Simulation summary

optB88-vdW run on L12 Pt3In, substitutional rhodium on the indium site (RhIn), 1 in 8 finished: electronic DOS in a window of about ±0.4 eV centered on the Fermi energy = 0.873 states/eV per atom
HSE06 run on SrAl2Se4 in #66, substitutional germanium on the aluminum site (GeAl), 1 in 16 (remark: doubtful: it includes the strain energy of another functional's geometry) finished: substitution energy E_sub = 2.81 eV
r²SCAN run on hafnium diantimonide (HfSb2) in #140 finished: V/N = 23.9 Å^3/atom; vs measured: HfSb2 (Pnnm): volume 24.00 Å³/atom (diffraction)
LDA run on Y5NiSe4 in #87 (remark: doubtful: it includes the strain energy of another functional's geometry) finished: E_f = -1.58 eV/atom
r²SCAN+SOC run on TaW2Mo2 in #166, (0001) surface, 13.7 Å film finished: work function φ = 4.03 eV
HSE06 run on LuNiGa2 in Cmcm finished: V/N = 16.5 Å^3/atom
r²SCAN+D3(BJ)-ATM run on Zr5Ti3N8 in #35, neutral vacant nitrogen site (VN) (site 2 of 4), 32-atom cell finished: electronic DOS in a window of about ±0.4 eV centered on the Fermi energy = 0.374 states/eV per atom
r²SCAN run on Sr2TaO4 in #139, (100) surface, 6.0 Å film finished: E_surf = 1.07 J/m2
HSE06 run on CdAlSbSe in #160, substitutional bismuth on the antimony site (BiSb), 1 in 16 finished: substitution energy E_sub = 0.51 eV
r²SCAN run on TiMo2NbC4 in C2/m, (010) surface, 7.7 Å film finished: electronic DOS in a window of about ±0.2 eV centered on the Fermi energy = 0.526 states/eV per atom
r²SCAN run on GeSiC in #119, (100) surface, 5.0 Å film finished: average nearest-neighbor distance = 1.975 Å, slab thickness between the outermost nuclei = 4.621 Å, minimum interatomic distance = 1.848 Å
HSE06 run on Ta6WC7 in #12, neutral vacant tungsten site (VW), 56-atom cell, from the pure elements (remark: doubtful: it includes the strain energy of another functional's geometry) finished: defect formation enthalpy ΔHf = 1.38 eV
r²SCAN run on Cs2MoOF5, thin film exposing the (100) face, about 10 Å thick ({110} on the underlying cubic axes) finished: max. atomic spin moment ms = 0.534 μ_B
PBEsol run on MgZnSi2O6 in C2/c, In substituting for Zn, 1 in 4 (remark: doubtful: the cell isn't fully relaxed) finished: net magnetic moment of the simulation cell (spin only) = 0.780 μ_B, max. atomic spin moment ms = 0.185 μ_B
LDA (VWN) run on Pt4NiCu4, thin film exposing the (001) face, about 7 Å thick (on the ordered crystal's own axes), with Li for the outermost Cu finished: electronic DOS in a window of about ±0.2 eV centered on the Fermi energy = 0.926 states/eV per atom
HSEsol run on Pb4SnTe5 in #139, (110) surface, 9.6 Å film finished: calculated band gap = 1.06 eV; vs measured: Pb0.8Sn0.2Te (alloy, Fm-3m): band gap 0.21 eV (300 K, p-type, electrolyte contact, near-surface region, capacitance-voltage extrapolation)